DFT results

crystal, symmetry, system, experiment, method, remark, formation energy [eV per atom]
HfSnSiGeO8, I-4m2, -, -, PBE, doubtful: it includes the strain energy of another functional's geometry, -2.27
Fe3Ni2, #69, -, -, PBEsol, -, 0.02
Li2CaAg3, P-3m1, -, -, LDA, -, -0.22
Si2GeSn, P3m1, -, -, PBEsol, doubtful: it includes the strain energy of another functional's geometry, 0.11
TaVO5, #26, -, -, PBEsol, -, -2.46
HfTeS2, P21/m, "sheet, 1 layer", -, PET-OMat-S (machine-learned potential), doubtful: it includes the strain energy of another functional's geometry, -1.04
Cu8O2SeS, F-43m, -, -, AM05, -, -0.03
Zn3STe2, #119, -, -, SevenNet-l3i5 (machine-learned potential), -, -0.55
K2AgTaS4, #70, -, -, LDA, doubtful: it includes the strain energy of another functional's geometry, -1.14
ZrPtSe2Te2, Pm, "sheet, 1 layer", -, PBE+D3(BJ), -, -0.57
Pb4FeRuTa2O12, I4/mmm, -, -, BLYP, doubtful: it includes the strain energy of another functional's geometry, -1.81
PtS2 (platinum disulfide), #164, -, formation enthalpy -110 kJ/mol (at 298 K), LAK, doubtful: it includes the strain energy of another functional's geometry, -0.42
ordered Mo0.75W0.25O3, #229, -, -, PBEsol, doubtful: it includes the strain energy of another functional's geometry, -2.02
Na2Li4CdCl8, #139, -, -, PBEsol+D3(BJ), -, -1.91
Y2Sc2In3N7, Imm2, -, -, PBE, doubtful: it includes the strain energy of another functional's geometry, -0.86
Bi4Sb2Te3S6, -, freestanding sheet, -, PBEsol, -, -0.24
LaH3O3, #176, -, formation enthalpy -2.0877 eV/atom (298.15 K), MACE-MPA-0 (machine-learned potential), -, -2.11
Al3GaN2As2, #35, -, -, PBE, -, -0.44
W2MoGe2Si4, #12, -, -, PET-OMat-S (machine-learned potential), -, -0.23
In4B4N4AsP3, #156, -, -, LDA, doubtful: it includes the strain energy of another functional's geometry, -0.28
galena (PbS), Fm-3m, -, formation enthalpy -100.4 kJ/mol (298 K), PBE, -, -0.56
TiCuAl, #156, -, -, PET-OMAD-S (machine-learned potential), -, -0.10
In2TeS2, #9, -, -, PBEsol, -, -0.43
Co3Zn2O8, #186, -, -, r²SCAN, -, -1.31
ordered Ga0.2Al0.8Sb, #44, -, -, r2SCAN+D4, doubtful: it includes the strain energy of another functional's geometry, -0.23
CaMgTi4O8, Amm2, -, -, revPBE, -, -2.81
Ba4TiSn3O12, #229, -, -, MACE-MPA-0 (machine-learned potential), -, -2.55
PbGe3SSe2Te, -, sheet, -, SevenNet-l3i5 (machine-learned potential), -, -0.20
ordered AlP0.5As0.5, #31, -, -, PBEsol, -, -0.50
WP (tungsten phosphide), #109, -, -, SevenNet-l3i5 (machine-learned potential), -, -0.44
Si6GeC5, #8, -, -, PBE, doubtful: it includes the strain energy of another functional's geometry, 0.28
GeSb (germanium antimonide), #225, -, -, LDA, -, 0.14